First-principles data

Task: estimate the PBE+D3(BJ) result for W2S3Se in P-6m2.
Answer: volumetric mass density 8.351 g cm⁻³, average distance from each atom to its closest neighbor 2.440 Å, a-axis lattice constant 3.183 Å and c lattice constant 24.60 Å

Q: What does DFT (PBEsol) give for SnHfS₄ in Cmmm (biaxial ε∥ = -0.75%, (001) plane)?
A: The near-Fermi-level density of states (DOS, window half-width ≈ 0.2 eV) is 0.079 states/eV per atom, the total energy per atom referenced to zero strain is 1.112 meV atom⁻¹ and the mean in-plane stress σ∥ (positive = tensile) is -0.967 GPa.

In the lab, unstrained AgCr2Te4 (Fd-3m) shows a volume of 26.25 Å³/atom (diffraction).
Task: estimate the PET-OMat-S (machine-learned potential) result for AgCr₂Te₄ in Fd3̄m (biaxial ε∥ = +1%, (001) plane).
Answer: volume per atom 27 Å3/atom

Experimentally, unstrained Al2S3 (α, P61) has a band gap of 4.1 eV (300 K).
Task: estimate the PBE0@PBE result for Al₂S₃ in Cc (lattice parameters set to Al₂Se₃ values).
Answer: theoretical VBM–CBM gap 4.4 eV

Task: estimate the AM05 result for WHf₃Si₂ in C2.
Answer: formation energy per atom -0.7 eV atom⁻¹

Task: estimate the DFT (LDA) result for GeSiO₄ in Cmmm ((001)-plane biaxial strain: +2%, cell clamped out of plane).
Answer: theoretical VBM–CBM gap 2.4 eV

In the lab, unstrained ZnCu2GeTe4 (stannite, I-42m) shows a density of 6.067 g/cm³ (300 K, X-ray). In the lab, unstrained ZnCu2GeTe4 (I-42m) shows a = 5.95, c = 11.89 Å (powder X-ray diffraction).
Task: estimate the DFT (LDA) result for ZnCu₂GeTe₄ in I4̄2m (biaxial ε∥ = +0.8%, (001) plane).
Answer: a-axis lattice constant 5.961 Å, c lattice constant 11.60 Å, volumetric mass density 6.247 g cm⁻³, average distance from each atom to its closest neighbor 2.530 Å, shortest bond length from Cu to its first coordination sphere 2.500 Å and longest Cu–X distance (X = first-shell neighbor) 2.500 Å

Task: estimate the DFT (PBEsol) result for InAlN2 in P3m1.
Answer: volumetric mass density 5.480 g cm⁻³, average distance from each atom to its closest neighbor 1.953 Å, a-axis lattice constant 3.304 Å, c lattice constant 5.442 Å and average distance from the Al site to the atoms in its nearest-neighbour shell 1.868 Å

Q: What does DFT (LDA) give for BaPd2SbBi in Pmm2 (+2.4% biaxial strain in the (001) plane)?
A: The theoretical VBM–CBM gap is 0.0 eV.

Q: What does WC give for MoWN₂ in P3̄m1 (biaxial ε∥ = -1%, (0001) plane)?
A: The near-Fermi-level density of states (DOS, window half-width ≈ 0.2 eV) is 0.432 states/eV per atom and the average Fermi velocity is 7.509 10⁵ m/s.

Q: What does LDA (VWN) give for stishovite (SiO2) in P42/mnm (at 1.5 GPa) (remark: doubtful: it includes the strain energy of another functional's geometry)?
A: The H − H(Fd3̄m) is -103.7 meV atom⁻¹.

Q: What does SevenNet-l3i5+D3(BJ) (machine-learned potential) give for W2Mo2S7Se in P3m1 (-1% biaxial strain in the (0001) plane)?
A: The total energy per atom referenced to zero strain is 3.014 meV atom⁻¹ and the mean in-plane stress σ∥ (positive = tensile) is -2.784 GPa.

Q: What does HSE06@PBE give for SnGeO2 in Pnma?
A: The theoretical VBM–CBM gap is 2.8 eV.

Task: estimate the SCAN result for SnRuPb₂O₆ in I4/m.
Answer: theoretical VBM–CBM gap 0.0 eV

Measurements on NaCrSe2 (R-3m) find a saturation moment per atom of 0.75 μB (single crystal, in a saturating field, 2 K, SQUID magnetometry).
Q: What does WC give for NaCrSe2 in R-3m?
A: The magnetic moment is 0.8 μ_B/atom.

Task: estimate the DFT (PBEsol) result for In₅P₄Sb in R3m (biaxial ε∥ = -1%, (0001) plane).
Answer: a-axis lattice constant 4.199 Å, c lattice constant 52.54 Å, volumetric mass density 5.090 g cm⁻³, average distance from each atom to its closest neighbor 2.563 Å, shortest bond length from P to its first coordination sphere 2.526 Å and longest P–X distance (X = first-shell neighbor) 2.562 Å

When unstrained BP (F-43m) is measured, the volume is 11.68 Å³/atom (diffraction).
Task: estimate the PET-OMat-S (machine-learned potential) result for wurtzite BP in P6₃mc (biaxial ε∥ = +1%, (0001) plane).
Answer: volume per atom 12 Å3/atom

Task: estimate the HSE06@PBE result for ZnCd₃Se₄ in Cm (biaxial ε∥ = +1%, (010) plane).
Answer: theoretical smallest direct gap 1.468 eV

Q: What does PBE+D3(BJ) give for BiAuAsCl in R3m?
A: The volumetric mass density is 7.363 g cm⁻³, the average distance from each atom to its closest neighbor is 2.548 Å, the a-axis lattice constant is 3.951 Å, the c lattice constant is 25.84 Å and the mean distance d_avg of the 3 nearest atoms from the Cl site is 2.684 Å.

Experiment gives Al2O3 (trigonal, R-3c) a bulk modulus of 251 GPa (polycrystal, 293 K).
Task: estimate the DFT (PBEsol) result for θ-Al₂O₃.
Answer: compression modulus 193 GPa

Q: What does DFT (r2SCAN) give for SiGe₇ in P4̄3m?
A: The volume per atom is 23 Å3/atom.

When unstrained Sr2TiO4 (I4/mmm) is measured, the highest zone-centre phonon is 578 cm⁻¹ (powder, Raman).
Task: estimate the DFT (PBEsol) result for Ruddlesden-Popper Sr2TiO4 in I4/mmm (+1.5% biaxial strain in the (100) plane, other dimensions held) (remark: without LO-TO splitting).
Answer: highest Γ-point phonon frequency 535 1/cm

Q: What does PBE+D3(BJ) give for In3PAsSb in Cm (+2.25% biaxial strain in the (001) plane)?
A: The volume per atom is 30 Å3/atom.

Task: estimate the PBEsol+SOC result for L12 Ga₃Lu (remark: doubtful).
Answer: average Fermi velocity 6.967 10⁵ m/s

Experimentally, TiPbO3 (Pm-3m) has a C11 of 234 GPa (cubic paraelectric, 783 K) and a C44 of 62 GPa (cubic paraelectric, 783 K). Experimentally, TiPbO3 (P4mm) has a Young's modulus of 81 GPa (298 K).
Task: estimate the optB88-vdW result for cubic perovskite TiPbO₃.
Answer: Hill-averaged shear modulus GH 98.04 GPa, polycrystalline Young's modulus (Hill) 249.8 GPa, second-order elastic constant C11 309.0 GPa, second-order elastic constant C12 121.4 GPa and second-order elastic constant C44 101.0 GPa

Q: What does SevenNet-l3i5 (machine-learned potential) give for Co₅Pt₄Fe₂Mn in Pmmm?
A: The formation energy per atom is -0.1 eV atom⁻¹.

In the lab, ReMnSr2O6 (double perovskite, P21/c) shows a saturation moment per atom of 0.28 μB (4.2 K, at 5 T).
Task: estimate the DFT (PBEsol) result for ReMnSr₂O₆ in Fm3̄m (remark: doubtful).
Answer: magnetic moment 0.1 μ_B/atom

Q: What does PET-OMat-S (machine-learned potential) give for Mn2Fe2PtNi5 in P4mm (remark: without LO-TO splitting)?
A: The highest Γ-point phonon frequency is 264 1/cm.

Q: What does PET-OMat-S (machine-learned potential) give for Co₇PdSi₄ in Pmm2?
A: The volume per atom is 11 Å3/atom.

Task: estimate the DFT (r2SCAN) result for MnNaK₃O₄ in C2/c.
Answer: theoretical gap between occupied and unoccupied bands at the sampled k-points (may overestimate the band gap, reported as 0 below 0.1 eV) 0.00 eV

Q: What does PET-OMat-S (machine-learned potential) give for Li2CuInAs2 in R3m (at 10 GPa)?
A: The volume per atom is 17 Å3/atom.

Q: What does PBE+U give for CrNaP₂O₇ in P2₁?
A: The maximum local spin moment is 2.920 μB.